Q: What does RPA@r2SCAN give for CoAsO4 [C2/m]?
A: The ΔE relative to P2/m is -1.24 meV per atom.

Experiment gives ZrO2 (Pca21) a volume of 11.28 Å³/atom (diffraction).
Q: What does LDA give for polar orthorhombic ZrO2?
A: The cell volume per atom is 10.9 Å^3/atom.

Q: What does PET-OMat-S (machine-learned potential) give for Sc2Ir11AuIn2 [I4/mmm]?
A: The bulk modulus B0 is 218 GPa.

Q: What does GGA-PBEsol give for TiAu2 [I4/mmm] (under biaxial strain of +1.5% in the (110) plane)?
A: The electronic density of states near the Fermi level (within about 0.2 eV) is 0.620 states/eV per atom, the ⟨vF⟩ is 2.186 10⁵ m/s, the degree of spin polarisation around EF is 35.47 %, the largest on-site spin moment is 0.237 Bohr magnetons and the average in-plane stress (tensile positive) is 5.157 GPa.

Task: estimate the vdW-DF2 result for Ga7N5P2 [I-4m2].
Answer: electronic density of states near the Fermi level (within about 0.4 eV) 0.073 states/eV per atom

Task: estimate the MACE-MPA-0 (machine-learned potential) result for Co2NiPd2Al5 [P-1].
Answer: bulk modulus B0 167 GPa

Q: What does HSE give for Y2OS2 [P21/c]?
A: The formation energy is -2.87 eV/atom.

Task: estimate the rev-vdW-DF2 result for Sb4S2Se3Te [Pm] (on the lattice of In4S2Se3Te).
Answer: median energy of optical excitations 2.036 eV